Simulation summary

tetragonal cadmium sulphate (CdSO4) (No. 82) by DFT-PBEsol -> volume 17.8 Å³/atom; vs observed: CdSO4 (Pmn21): volume 12.12 Å³/atom (diffraction)